Calculated properties

Q: What does r²SCAN give for Cs2K2Co2O5 [P21/c]?
A: The theoretical gap between filled and empty bands at the mesh's k-points, which can be wider than the band gap (0 if under 0.1 eV) is 0.73 eV.

Q: What does GGA-PBEsol give for CoNi3GeSi3 [Pm] (at 1.5 GPa)?
A: The longest distance from Ge to its first shell of neighbours is 2.650 Å and the change in volume is -0.798 %.

Q: What does r²SCAN give for cubic trivanadium silicide?
A: The volume is 13 Å³/atom.
As measured, V3Si (Pm-3n) has a volume of 13.03 Å³/atom (diffraction).

Q: What does r²SCAN give for cubic PbZrO3 [Pm-3m]?
A: The volume is 14 Å³/atom.
Experiment gives PbZrO3 (Pbam) a volume of 14.27 Å³/atom (100 K, diffraction).

Task: estimate the r²SCAN result for K3ClI2 [P-3m1] ((11-20) plane strained biaxially by -1.2%).
Answer: energy relative to the unstrained cell 0.936 meV/atom and mean in-plane stress, positive in tension -0.320 GPa

Q: What does MACE-MPA-0 (machine-learned potential) give for NaCdSb [Pnma] ((001)-plane biaxial strain: +1.6%, cell clamped out of plane)?
A: The lowest optical phonon at the zone centre (negative if imaginary) is 36.51 cm⁻¹.

Q: What does SevenNet-l3i5 (machine-learned potential) give for LaLuGa2O6 [I-42m]?
A: The lowest optical phonon at the zone centre (negative if imaginary) is -192.7 cm⁻¹.

Q: What does GGA-PBEsol give for Si2GeSn [Pmm2] (+1.5% shear deformation between [100] and [001])?
A: The mean distance to the nearest neighbour is 2.444 Å, the shortest distance from Ge to its first shell of neighbours is 2.431 Å and the longest distance from Ge to its first shell of neighbours is 2.603 Å.

Task: estimate the BLYP result for alpha-MoB2 [P6/mmm] (-3% biaxial strain in the (0001) plane, other dimensions held) (remark: without LO-TO splitting).
Answer: highest zone-center phonon frequency 910 cm-1

Q: What does r²SCAN give for Y2Sc2InN5 [I4mm] ((001) plane strained biaxially by -1%)?
A: The theoretical smallest direct gap is 0.698 eV.

Task: estimate the r²SCAN result for a 2D sheet of Mo2SeTe3 (ε = +1% along the shortest lattice translation, zero transverse strain) (remark: doubtful).
Answer: ionization energy 5.3 eV

Q: What does r²SCAN give for ilmenite sodium antimonate [R-3] ((0001) plane strained biaxially by -1%)?
A: The energy relative to the unstrained cell is 2.740 meV/atom and the mean in-plane stress, positive in tension is -3.297 GPa.

Q: What does SevenNet-l3i5 (machine-learned potential) give for La2S2Se [P-3m1] (remark: doubtful: it includes the strain energy of another functional's geometry)?
A: The formation energy is -1.7 eV/atom.

Q: What does DFT-LDA give for Hf3Ti2CrN6 [Pm]?
A: The density of states within about 0.4 eV of the Fermi level is 0.414 states/eV per atom, the spin polarisation near the Fermi level is 1.01 % and the largest spin moment on one atom is 1.636 μB.

Task: estimate the PBE+U result for CaPrV2O6 [Pmn21].
Answer: lattice constant a 7.600 Å, lattice constant b 5.663 Å and lattice constant c 5.496 Å

Q: What does mBJ give for Ni4SiGeO8 [F-43m]?
A: The largest spin moment on one atom is 1.785 μB.